When ZrSi3O8 (P3) (uniaxial strain ε = -0.8% along [0001]) is calculated with r2SCAN, the volume is 18.3 Å³ per atom.

When MoWSSe3 (P3m1) (uniaxial strain ε = -1.5% along [0001]) is calculated with GFN1-xTB (tight binding) (remark: doubtful: it relaxed to a cell whose proportions differ from the given one's by over 8%), the volume is 18.5 Å³ per atom.

When Ca3AsBiO7 (I4mm) is calculated with PBE+D3(BJ), the volume is 14.5 Å³ per atom.

When CoPt3Ge4 (Pm) (+0.75% equibiaxial strain in (001)) is calculated with SevenNet-l3i5 (machine-learned potential), the volume is 16.0 Å³ per atom.

We ran CHGNet 0.3.0 (machine-learned potential) on CaFeOS (Cmc2_1) (-1% equibiaxial strain in (001)) (remark: doubtful: it relaxed to a cell whose proportions differ from the given one's by over 8%) and found that its volume is 18.0 Å³ per atom. As measured, unstrained CaFeOS (P63mc) has a volume of 17.29 Å³/atom (293 K, diffraction).

When GdB3C3 (R3m) is calculated with PET-OMat-S (machine-learned potential), the volume is 10.0 Å³ per atom.

We ran SevenNet-l3i5+D3(BJ) (machine-learned potential) on Ga4TeSe2S (P3m1) (uniaxial strain ε = -1% along [11-20]) and found that its volume is 25.3 Å³ per atom.

We ran PW91 on SnSi2 (I4_1/amd) and found that its volume is 20.3 Å³ per atom.

When ZrGe2SiO8 (Cmmm) (-0.8% equibiaxial strain in (001)) is calculated with PBEsol, the volume is 9.7 Å³ per atom.

When rocksalt scandium nitride is calculated with PBE, the volume is 11.5 Å³ per atom. As measured, it has a volume of 11.46 Å³/atom (diffraction).

When ThB2C (R-3m) is calculated with PBEsol, the volume is 12.1 Å³ per atom.

When Y3Ru (Pnma) is calculated with PET-MAD-S 1.6 (machine-learned potential), the volume is 26.9 Å³ per atom.

We ran LDA on In2B3Sb5 (Fmm2) (at 0.5 GPa) and found that its volume is 22.7 Å³ per atom.

We ran WC on cesium tin(IV) iodide (Fm-3m) (-1% equibiaxial strain in (001)) and found that its volume is 40.6 Å³ per atom. Experiment gives unstrained Cs2SnI6 (Fm-3m) a volume of 43.67 Å³/atom (293 K, diffraction).

When rhombohedral potassium niobate (+2% equibiaxial strain in (0001)) is calculated with CHGNet 0.3.0 (machine-learned potential), the volume is 14.1 Å³ per atom. Measurements on unstrained KNbO3 (P4mm) find a volume of 12.98 Å³/atom (diffraction).

When BaZnVO4 (I4mm) (at 5 GPa) is calculated with PET-OMat-S (machine-learned potential), the volume is 14.2 Å³ per atom.